Task: estimate the r²SCAN result for tetragonal Sc2HfRu3 [P4/mmm].
Answer: a 3.206 Å, c-axis lattice parameter 9.611 Å, volumetric mass density 9.609 g/cm³, nearest-neighbor distance averaged over all atoms 2.761 Å and minimum atomic pair distance r_min 2.759 Å

Task: estimate the r²SCAN result for La5Nb2O12 [C2/m].
Answer: a 12.97 Å, lattice constant b 6.093 Å, c-axis lattice parameter 7.841 Å, volumetric mass density 6.021 g/cm³, nearest-neighbor distance averaged over all atoms 2.203 Å and conventional unit cell angle β 107.4 degrees

Q: What does PBEsol give for Ni-site Ir in rhombohedral Ba3NiO4 [R-3c] (substitution level 1/4)?
A: The a is 7.775 Å, the c-axis lattice parameter is 16.47 Å, the mean distance between the dopant and its 3 nearest neighbours is 1.882 Å and the ΔV/V (per-atom volumes) is 0.790 %.

Q: What does r²SCAN give for Sc2SbSe [P-6m2]?
A: The a is 4.009 Å, the c-axis lattice parameter is 6.728 Å, the volumetric mass density is 5.154 g/cm³, the nearest-neighbor distance averaged over all atoms is 2.848 Å and the minimum atomic pair distance r_min is 2.834 Å.

Q: What does PBEsol give for Ag2HgSnTe4 [Fmm2]?
A: The a is 9.063 Å, the lattice constant b is 9.099 Å, the c-axis lattice parameter is 12.71 Å, the volumetric mass density is 6.625 g/cm³, the nearest-neighbor distance averaged over all atoms is 2.747 Å and the average distance from Ag to its 4 nearest neighbors is 2.723 Å.

Q: What does r²SCAN give for tetragonal Ni5GaBi [P4/mmm]?
A: The a is 3.608 Å and the c-axis lattice parameter is 7.226 Å.

Q: What does r²SCAN give for Co-site Ru (site 3 of 4) in rhombohedral Rh3Co4 [R3m] (6.25% Ru-doped)?
A: The a is 2.623 Å, the c-axis lattice parameter is 44.16 Å, the mean distance between the dopant and its 12 nearest neighbours is 2.589 Å and the ΔV/V (per-atom volumes) is 1.011 %.

Q: What does r²SCAN+D3(BJ) give for Ge substituting for Sb in CaCu2Sb2O4Se2 [C2/m] (1 in 8)?
A: The a is 5.268 Å, the lattice constant b is 5.268 Å, the c-axis lattice parameter is 13.02 Å, the mean distance between the dopant and its 4 nearest neighbours is 1.809 Å and the ΔV/V (per-atom volumes) is -0.278 %.

Q: What does r²SCAN give for cubic HInO2 [P2_13]?
A: The a is 5.343 Å.

Task: estimate the HSE06 result for Br-site I in tetragonal Cs2PbGeBr6 [I4/mmm] (substitution level 1/18).
Answer: a 8.239 Å, c-axis lattice parameter 11.52 Å, mean distance between the dopant and its 2 nearest neighbours 3.046 Å and ΔV/V (per-atom volumes) 2.162 %

Task: estimate the r²SCAN result for monoclinic NbRh [P2/m].
Answer: a 4.868 Å, lattice constant b 2.836 Å and c-axis lattice parameter 7.023 Å

Measurements on Rb2CuCl2Br2 (Cmce) find a = 16.256, b = 7.254, c = 7.261 Å (295 K, neutron powder diffraction, on the paper's own axes).
Q: What does PBEsol give for Rb2CuCl2Br2 [Cmce]?
A: The a is 16.25 Å, the lattice constant b is 7.113 Å, the c-axis lattice parameter is 7.113 Å, the volumetric mass density is 3.757 g/cm³, the nearest-neighbor distance averaged over all atoms is 2.638 Å and the minimum atomic pair distance r_min is 2.268 Å.

Task: estimate the r²SCAN result for triclinic CaPdZn11 [P-1].
Answer: a 5.087 Å, lattice constant b 6.698 Å and c-axis lattice parameter 6.824 Å

Q: What does r²SCAN give for Ag-site Ni in L12 Ag3In (substitution level 1/24)?
A: The a is 4.167 Å, the mean distance between the dopant and its 12 nearest neighbours is 2.887 Å and the ΔV/V (per-atom volumes) is -1.275 %.

Task: estimate the PBEsol result for vanadium-site Sr in L12 VPd3 (substitution level 1/8).
Answer: a 3.874 Å, mean distance between the dopant and its 12 nearest neighbours 2.868 Å and ΔV/V (per-atom volumes) 2.890 %

Experimentally, SrMgGe (Pnma) has a = 7.8, b = 4.56, c = 8.55 Å (on the paper's own axes).
Q: What does HSE06 give for SrMgGe [Pnma]?
A: The a is 7.847 Å, the lattice constant b is 4.617 Å, the c-axis lattice parameter is 8.562 Å, the volumetric mass density is 3.952 g/cm³, the nearest-neighbor distance averaged over all atoms is 2.960 Å and the minimum atomic pair distance r_min is 2.809 Å.